HSE06 run on SrVF6 (R-3m) finished: lowest q = 0 optical phonon frequency ν_opt (minus sign if imaginary) = -515.3 cm^-1
GAM run on LiAgIn2 (Fm-3m) finished: lowest q = 0 optical phonon frequency ν_opt (minus sign if imaginary) = 112.2 cm^-1
PBEsol run on ordered HgS0.75Se0.25 (I4/mmm), cell parameters taken from Cd4S3Se finished: lowest q = 0 optical phonon frequency ν_opt (minus sign if imaginary) = 42.98 cm^-1
r²SCAN run on GaS (Pnnm) finished: lowest q = 0 optical phonon frequency ν_opt (minus sign if imaginary) = 67.62 cm^-1, ε_∞ (isotropic average) = 6.339, orientationally averaged refractive index in the long-wavelength limit = 2.518; vs measured: GaS (P63/mmc): refractive index = 2.715 (at 633 nm); GaS (beta, hexagonal layered, P63/mmc): electronic permittivity = 6.54 (single crystal, in the basal plane, 300 K, refractive index dispersion from transmission and reflection)
HSE06 run on MgCd2HgTe4 (Pm) finished: lowest q = 0 optical phonon frequency ν_opt (minus sign if imaginary) = 24.35 cm^-1
r²SCAN run on palladium monogermanide (P213), cell parameters taken from NiGe finished: lowest q = 0 optical phonon frequency ν_opt (minus sign if imaginary) = 85.45 cm^-1
PBEsol run on SrSn2Te3 (P-3m1) finished: lowest q = 0 optical phonon frequency ν_opt (minus sign if imaginary) = 50.69 cm^-1
PBEsol run on ordered In0.75Al0.25P0.5Sb0.5 (Cmm2) finished: lowest q = 0 optical phonon frequency ν_opt (minus sign if imaginary) = 44.55 cm^-1, average lattice thermal conductivity at 300 K = 10.82 W m-1 K-1, direction-averaged lattice contribution to the thermal conductivity at 300 K with every element isotopically pure = 10.89 W m-1 K-1
MACE-MPA-0 (machine-learned potential) run on Bi2SeS (R3m) finished: lowest q = 0 optical phonon frequency ν_opt (minus sign if imaginary) = -39.15 cm^-1
r²SCAN run on Ca3LaFe4C4 (I4mm), biaxial ε_∥ = -0.5%, (100) plane finished: lowest q = 0 optical phonon frequency ν_opt (minus sign if imaginary) = 87.60 cm^-1
PET-OMat-S (machine-learned potential) run on Sc3Zr2TiCo6 (Cmmm), biaxial ε_∥ = -2.4%, (001) plane finished: lowest q = 0 optical phonon frequency ν_opt (minus sign if imaginary) = 105.9 cm^-1
EAM (force field) run on Ta5W2 (R-3m) finished: lowest q = 0 optical phonon frequency ν_opt (minus sign if imaginary) = 98.20 cm^-1
r²SCAN run on Ba6Sr2MgCa3 (Imm2), +1.5% uniaxial strain along [100], other dimensions held finished: lowest q = 0 optical phonon frequency ν_opt (minus sign if imaginary) = 21.94 cm^-1
r²SCAN run on ZnSiN2 (I-42d), +3% biaxial strain in the (110) plane, other dimensions held finished: lowest q = 0 optical phonon frequency ν_opt (minus sign if imaginary) = 168.5 cm^-1
HSE06 run on Pb2MnTeO6 (Fm-3m) (remark: not the ground state) finished: lowest q = 0 optical phonon frequency ν_opt (minus sign if imaginary) = -144.4 cm^-1
PET-MAD-S 1.6 (machine-learned potential) run on ordered Ga0.8Al0.2 (C2/m) finished: lowest q = 0 optical phonon frequency ν_opt (minus sign if imaginary) = 49.51 cm^-1
r²SCAN run on InGa2NAs2 (Imm2), sheared by +2.25% between the [100] and [001] axes finished: lowest q = 0 optical phonon frequency ν_opt (minus sign if imaginary) = 63.08 cm^-1
rVV10 run on TlCdFBr2 (P21/m), +1% biaxial strain in the (001) plane, other dimensions held finished: lowest q = 0 optical phonon frequency ν_opt (minus sign if imaginary) = 33.63 cm^-1
PBEsol run on Zr4TiHfN6 (P3m1) finished: lowest q = 0 optical phonon frequency ν_opt (minus sign if imaginary) = 85.30 cm^-1, ab-plane electron-phonon resistivity at 300 K = 15.85 μΩ-cm, phonon-limited electrical resistivity ρ_c at 300 K = 17.75 μΩ-cm, electron-phonon interaction constant lambda = 0.683, electron mean free path λ (300 K) = 5.166 nm
rVV10 run on LiGeAs (R-3m) finished: lowest q = 0 optical phonon frequency ν_opt (minus sign if imaginary) = 51.83 cm^-1
r²SCAN run on ZrAl3-type Pd3In (I4/mmm), -2% biaxial strain in the (100) plane finished: lowest q = 0 optical phonon frequency ν_opt (minus sign if imaginary) = 98.42 cm^-1
HSE06 run on CdZn6S7 (R3m) finished: lowest q = 0 optical phonon frequency ν_opt (minus sign if imaginary) = 32.93 cm^-1
PBEsol run on ordered LiAl0.5Ga0.5I4 (C2), -0.75% axial strain in the [001] direction finished: lowest q = 0 optical phonon frequency ν_opt (minus sign if imaginary) = 21.67 cm^-1, ε_∞ (isotropic average) = 3.814, orientationally averaged refractive index in the long-wavelength limit = 1.953
r²SCAN run on Cd2AgZn (Pm) finished: lowest q = 0 optical phonon frequency ν_opt (minus sign if imaginary) = 48.25 cm^-1